DFT results

Q: What does HSE06@PBE give for B1 lithium chloride?
A: The theoretical bandgap is 7.88 eV.
Measurements on it find a band gap of 9.4 eV (rock salt, mostly low-temperature values).

Q: What does HSE06 give for a (11-20)-oriented wurtzite mercury telluride surface (d_slab = 4.6 Å)?
A: The electron affinity χ is 3.28 eV.
Measurements on HgTe (F-43m) find an electron affinity of 5.5 eV.

Q: What does r2SCAN give for strontium substituting for yttrium (Sr_Y) in CaCu5-type Ni5Y (sublattice concentration 1/6) (remark: doubtful: it includes the strain energy of another functional's geometry)?
A: The substitution energy E_sub is 1.99 eV.

Task: estimate the PBE+D3(BJ) result for the (11-20) surface of Be2Cd2HgTe5 (R3m) (6.4 Å film).
Answer: electron affinity χ 3.83 eV

Q: What does PW91 give for rock-salt strontium telluride?
A: The theoretical smallest direct gap is 2.385 eV.
As measured, it has a smallest direct gap of 3.6 eV (optical spectroscopy).

Q: What does r2SCAN give for Sn4S5Te3 (R3m)?
A: The ΔEf is -0.33 eV/atom.

Q: What does PET-MAD-S 1.6 (machine-learned potential) give for Sn4PbSe5 (I4/mmm) (remark: without LO-TO splitting)?
A: The top zone-centre optical mode is 149 cm-1.

Task: estimate the rev-vdW-DF2 result for a freestanding sheet of HfSTe (P3m1) (N = 4 layers) (remark: doubtful).
Answer: E_vac − EF 4.24 eV